Simulation summary

Q: What does DFT (PBE) give for NbMoO₅ (Amm2) (uniaxial [001] strain of -1.5%, laterally clamped)?
A: The density of states within about 0.2 eV of the Fermi energy is 0.271 states/eV per atom, the spin polarization near the Fermi level is 10.68 % and the largest local magnetic moment (spin contribution) is 0.550 μB.

Task: estimate the DFT (PBEsol) result for Nb2CN (P3m1) (+2.4% uniaxial strain along [1-100]).
Answer: density of states within about 0.2 eV of the Fermi energy 0.661 states/eV per atom, ⟨vF⟩ 3.783 10⁵ m/s, E_strained − E_unstrained 1.146 meV/atom and axial stress under uniaxial loading (tensile positive) 1.360 GPa

Task: estimate the r2SCAN+rVV10 result for PbSi₃C₂Ge₂ (R3m).
Answer: density of states within about 0.2 eV of the Fermi energy 0.168 states/eV per atom

Q: What does DFT-LDA give for Sn₂SiGe₃ (P3m1) (under biaxial strain of +1% in the (0001) plane)?
A: The density of states within about 0.2 eV of the Fermi energy is 0.035 states/eV per atom, the E_strained − E_unstrained is 2.244 meV/atom and the mean in-plane stress (negative in compression) is 1.421 GPa.

Task: estimate the MS2 result for CaF2-type PtAl₂.
Answer: density of states within about 0.2 eV of the Fermi energy 0.385 states/eV per atom and ⟨vF⟩ 10.14 10⁵ m/s

Task: estimate the PBEsol+D3(BJ) result for AuAgMg₂ (Fm3̄m).
Answer: density of states within about 0.2 eV of the Fermi energy 0.275 states/eV per atom and ⟨vF⟩ 12.71 10⁵ m/s

Q: What does SCAN give for Li2CuO2 (C2/c) (-0.5% uniaxial strain along [100])?
A: The density of states within about 0.2 eV of the Fermi energy is 0.444 states/eV per atom.

Task: estimate the WC result for rock-salt SnSb (Fm-3m) (+1% uniaxial strain along [001], other dimensions held).
Answer: density of states within about 0.2 eV of the Fermi energy 0.477 states/eV per atom and ⟨vF⟩ 13.10 10⁵ m/s

Q: What does DFT (PBE) give for rock salt HfN (Fm3̄m)?
A: The density of states within about 0.2 eV of the Fermi energy is 0.302 states/eV per atom and the ⟨vF⟩ is 10.93 10⁵ m/s.

Q: What does DFT (PBEsol) give for WMo₅ (P2/m) (uniaxially strained by -1% along [100])?
A: The density of states within about 0.2 eV of the Fermi energy is 0.590 states/eV per atom and the axial stress under uniaxial loading (tensile positive) is -3.013 GPa.

Task: estimate the LDA (VWN) result for L10 PdMn (P4/mmm) (remark: not the ground state).
Answer: density of states within about 0.2 eV of the Fermi energy 0.530 states/eV per atom, ⟨vF⟩ 5.537 10⁵ m/s, spin polarization near the Fermi level -43.80 % and largest local magnetic moment (spin contribution) 3.830 μB
When PdMn (CuAuI type, P4/mmm) is measured, the ordered moment is 4.4 μB (for Mn, 298 K, neutron diffraction).

Q: What does DFT-LDA give for VO₂(R)?
A: The density of states within about 0.2 eV of the Fermi energy is 0.767 states/eV per atom, the largest local magnetic moment (spin contribution) is 0.000 μB and the spin polarization near the Fermi level is 38.37 %.

Task: estimate the revPBE result for a nanosheet of Hf₃VSe₈ (remark: doubtful: the average over energy may be far from the value at the Fermi level itself, and can even change the other way).
Answer: density of states within about 0.2 eV of the Fermi energy 0.464 states/eV per atom

Q: What does DFT (PBEsol) give for PbSnSbCl (Amm2)?
A: The density of states within about 0.2 eV of the Fermi energy is 0.328 states/eV per atom and the ⟨vF⟩ is 7.044 10⁵ m/s.

Task: estimate the rSCAN result for Mo (Im-3m) (+1.6% biaxial strain in the (001) plane).
Answer: density of states within about 0.2 eV of the Fermi energy 0.583 states/eV per atom, ⟨vF⟩ 8.137 10⁵ m/s, E_strained − E_unstrained 13.77 meV/atom and mean in-plane stress (negative in compression) 8.382 GPa

Task: estimate the DFT (PBEsol) result for Te (Pm3̄m).
Answer: density of states within about 0.2 eV of the Fermi energy 0.573 states/eV per atom

Task: estimate the RPBE result for fluorite-type CoSi₂ (under biaxial strain of -1% in the (001) plane).
Answer: density of states within about 0.2 eV of the Fermi energy 0.362 states/eV per atom, ⟨vF⟩ 7.152 10⁵ m/s, E_strained − E_unstrained 1.478 meV/atom and mean in-plane stress (negative in compression) -1.845 GPa

Q: What does optB88-vdW give for TaZrN₂ (P3m1) (under 3 GPa pressure)?
A: The density of states within about 0.2 eV of the Fermi energy is 0.730 states/eV per atom and the ⟨vF⟩ is 2.864 10⁵ m/s.

Q: What does DFT-LDA give for CoNiAl (Cm) (under biaxial strain of -1% in the (001) plane)?
A: The density of states within about 0.2 eV of the Fermi energy is 1.042 states/eV per atom, the spin polarization near the Fermi level is -9.81 % and the largest local magnetic moment (spin contribution) is 0.292 μB.

Task: estimate the DFT (PBEsol) result for a nanosheet of NdLaBr₄.
Answer: density of states within about 0.2 eV of the Fermi energy 1.005 states/eV per atom, spin polarization near the Fermi level 74.64 % and largest local magnetic moment (spin contribution) 3.425 μB

Q: What does r2SCAN meta-GGA give for ordered Ga₀.₅Al₀.₅BAs₂ (Pmm2) (remark: doubtful)?
A: The density of states within about 0.2 eV of the Fermi energy is 0.350 states/eV per atom.

Task: estimate the DFT (PBE) result for SnGe (F-43m) (remark: doubtful).
Answer: density of states within about 0.2 eV of the Fermi energy 0.046 states/eV per atom

Q: What does DFT-LDA give for MgY4ScFe2 (R-3m) (on the lattice of MgY4ScOs2)?
A: The density of states within about 0.2 eV of the Fermi energy is 1.293 states/eV per atom, the spin polarization near the Fermi level is -31.01 % and the largest local magnetic moment (spin contribution) is 1.104 μB.

Task: estimate the LAK result for fcc Ni.
Answer: density of states within about 0.2 eV of the Fermi energy 1.128 states/eV per atom, ⟨vF⟩ 3.716 10⁵ m/s, spin polarization near the Fermi level -77.67 % and largest local magnetic moment (spin contribution) 0.831 μB
In experiments on Ni (Fm-3m), the ordered moment is 0.6 μB (for Ni, reduced to saturation at 0 K).

Q: What does DFT-LDA give for a nanosheet of ReSSe?
A: The density of states within about 0.2 eV of the Fermi energy is 0.306 states/eV per atom.

Task: estimate the DFT-LDA result for TiCuAl₄ (Amm2) (under biaxial strain of +1% in the (001) plane).
Answer: density of states within about 0.2 eV of the Fermi energy 0.336 states/eV per atom

Q: What does optB88-vdW give for ordered Ta₀.₅Nb₀.₅N (P6̄m2)?
A: The density of states within about 0.2 eV of the Fermi energy is 0.074 states/eV per atom.

Q: What does DFT (PBE) give for HfWSbP (Imm2) (under biaxial strain of +1.2% in the (001) plane)?
A: The density of states within about 0.2 eV of the Fermi energy is 0.168 states/eV per atom, the E_strained − E_unstrained is 4.453 meV/atom and the mean in-plane stress (negative in compression) is 3.119 GPa.

Task: estimate the DFT (PBE) result for a nanosheet of TiSeTe (in the unit cell of MoSeTe).
Answer: density of states within about 0.2 eV of the Fermi energy 0.608 states/eV per atom

Q: What does DFT-LDA give for PtNiGeSi (Pm) (+0.75% uniaxial strain along [010])?
A: The density of states within about 0.2 eV of the Fermi energy is 0.322 states/eV per atom.

Q: What does DFT (PBE) give for Cu₃Ge (P6̄m2)?
A: The density of states within about 0.2 eV of the Fermi energy is 0.292 states/eV per atom and the ⟨vF⟩ is 9.976 10⁵ m/s.

Q: What does r2SCAN meta-GGA give for CoPt₂Si₆ (I4/mmm)?
A: The density of states within about 0.2 eV of the Fermi energy is 0.144 states/eV per atom.